First-principles data

Formula, Space group, System, Theory, Remark, Result, measured
iridium nickel silicide IrNiSi2, Pmc2_1, -, MACE-MPA-0 (machine-learned potential), -, atomic volume 13 Å^3/atom, -
Ba2IrPtO6, Fm-3m, -, SCAN, "not the ground state; doubtful: a missing or small moment may come from starting with too little spin, or none", net magnetic moment μ 0.0 Bohr magnetons per atom, -
Ti2CSi, P6_3/mmc, +0.5% biaxial strain in the (0001) plane, r2SCAN meta-GGA, -, atomic volume 13 Å^3/atom, -
PtAlSn, F-43m, -, PET-OMAD-S (machine-learned potential), -, incompressibility 118 GPa, -
ruthenium boride RuB, Immm, -, DFT (PBEsol), -, incompressibility 314 GPa, RuB (P-6m2): bulk modulus = 261 GPa (powder)
AuBS2, P2_1, -, DFT (PBEsol), -, directionally averaged hole effective mass (harmonic mean) 0.681 m_e; G_Hill 36.26 GPa; Young's modulus (Voigt–Reuss–Hill average) 91.91 GPa; νH 0.268; aggregate compressional wave velocity VP 4.198 km/s, -
CaMgAgAuZn, C2221, -, MACE-MPA-0 (machine-learned potential), -, E_f -0.4 eV/atom, -
scandium oxide Sc2O3, P6_3/mmc, on the lattice of In2O3, HSE06 hybrid DFT, -, computed smallest direct gap 4.734 eV, unstrained Sc2O3 (Ia-3): band gap = 5.7 eV